Q: What does r2SCAN meta-GGA give for M′-SmTaO4?
A: The elastic shear modulus is 75 GPa and the modulus of elasticity is 196 GPa.

Task: estimate the r2SCAN meta-GGA result for RbLiMgO2 in C2/m, no. 12.
Answer: elastic shear modulus 29 GPa and modulus of elasticity 74 GPa

Task: estimate the r2SCAN+rVV10 result for SnTe in Pnma.
Answer: elastic shear modulus 16 GPa and modulus of elasticity 39 GPa
In experiments on SnTe (Fm-3m), the shear modulus is 20.8 GPa (isotropic average of measured elastic constants) and the Young's modulus is 51.2 GPa (ultrasonic pulse echo).

Q: What does r2SCAN+rVV10 give for CsSbTe2 in R-3m, no. 166?
A: The elastic shear modulus is 17 GPa and the modulus of elasticity is 42 GPa.

Q: What does r2SCAN meta-GGA give for Ga2VO4 in Imma, no. 74?
A: The elastic shear modulus is 80 GPa and the modulus of elasticity is 212 GPa.

Q: What does r2SCAN meta-GGA give for Au2ZnAl in P4mm?
A: The elastic shear modulus is 40 GPa and the modulus of elasticity is 106 GPa.

Q: What does r2SCAN meta-GGA give for Zr5Co2 in C2/c, no. 15?
A: The elastic shear modulus is 32 GPa and the modulus of elasticity is 88 GPa.

Q: What does r2SCAN+rVV10 give for InSb3Te6 in R3m?
A: The elastic shear modulus is 13 GPa and the modulus of elasticity is 34 GPa.

Q: What does r2SCAN meta-GGA give for Ca2HgZnS4 in I-42m, no. 121?
A: The elastic shear modulus is 8 GPa and the modulus of elasticity is 24 GPa.

Task: estimate the r2SCAN+rVV10 result for SrAs2S4 in P1, no. 1.
Answer: elastic shear modulus 10 GPa and modulus of elasticity 26 GPa

Q: What does r2SCAN meta-GGA give for Lu2FeCo2 in Immm, no. 71?
A: The elastic shear modulus is 36 GPa and the modulus of elasticity is 98 GPa.

Task: estimate the r2SCAN meta-GGA result for Mg8AlSb7F40 in P1, no. 1.
Answer: elastic shear modulus 30 GPa and modulus of elasticity 75 GPa

Task: estimate the r2SCAN meta-GGA result for CaPtTeO6 in P312, no. 149.
Answer: elastic shear modulus 56 GPa and modulus of elasticity 144 GPa

Task: estimate the r2SCAN+U result for RbK2CrO4 in Fmm2, no. 42.
Answer: elastic shear modulus 14 GPa and modulus of elasticity 37 GPa

Q: What does r2SCAN meta-GGA give for InO in I4/mmm, no. 139?
A: The elastic shear modulus is 27 GPa and the modulus of elasticity is 75 GPa.

Task: estimate the DFT (PBEsol) result for GaZr4N3 in P63/mmc, no. 194.
Answer: elastic shear modulus 120 GPa and modulus of elasticity 299 GPa

Q: What does r2SCAN meta-GGA give for Ti2BN in Cmcm?
A: The elastic shear modulus is 164 GPa and the modulus of elasticity is 400 GPa.

Q: What does r2SCAN+rVV10 give for Ca4ZrN4 in P-1, no. 2?
A: The elastic shear modulus is 43 GPa and the modulus of elasticity is 113 GPa.

Task: estimate the r2SCAN+rVV10 result for In4SeS5 in P3m1, no. 156.
Answer: elastic shear modulus 18 GPa and modulus of elasticity 47 GPa

Q: What does r2SCAN+rVV10 give for Bi2NiO6 in P321?
A: The elastic shear modulus is 54 GPa and the modulus of elasticity is 144 GPa.

Q: What does r2SCAN+rVV10 give for W2N in P63/mmc?
A: The elastic shear modulus is 143 GPa and the modulus of elasticity is 381 GPa.
Experimentally, W2N (fcc, Fm-3m) has a Young's modulus of 295 GPa (film, 298 K, nanoindentation).

Task: estimate the r2SCAN meta-GGA result for Er2FeGa8 in P4/mmm, no. 123.
Answer: elastic shear modulus 54 GPa and modulus of elasticity 132 GPa

Task: estimate the r2SCAN+rVV10 result for Ba2Zn3Ga5 in P-4m2.
Answer: elastic shear modulus 31 GPa and modulus of elasticity 79 GPa

Task: estimate the r2SCAN+rVV10 result for BaSrPrNbO6 in P21, no. 4.
Answer: elastic shear modulus 61 GPa and modulus of elasticity 159 GPa

Q: What does r2SCAN meta-GGA give for Ta11In4 in P2/m, no. 10?
A: The elastic shear modulus is 85 GPa and the modulus of elasticity is 221 GPa.

Task: estimate the r2SCAN meta-GGA result for Y5Si2B8 in P4/mbm.
Answer: elastic shear modulus 106 GPa and modulus of elasticity 249 GPa

Task: estimate the r2SCAN meta-GGA result for Ba5Bi3O in I4/mcm, no. 140.
Answer: elastic shear modulus 19 GPa and modulus of elasticity 46 GPa

Task: estimate the r2SCAN+rVV10 result for FePd4 in I4/m, no. 87.
Answer: elastic shear modulus 59 GPa and modulus of elasticity 160 GPa

Q: What does r2SCAN+rVV10 give for Zr2Sb in I4/mmm, no. 139?
A: The elastic shear modulus is 37 GPa and the modulus of elasticity is 100 GPa.

Q: What does r2SCAN+U give for Fe6Ti4O15 in P-1?
A: The elastic shear modulus is 71 GPa and the modulus of elasticity is 189 GPa.

Q: What does DFT-LDA give for SrLa2Cu6 in P6/mmm, no. 191?
A: The elastic shear modulus is 21 GPa and the modulus of elasticity is 58 GPa.

Task: estimate the r2SCAN meta-GGA result for NdPt2B in P6222.
Answer: elastic shear modulus 46 GPa and modulus of elasticity 126 GPa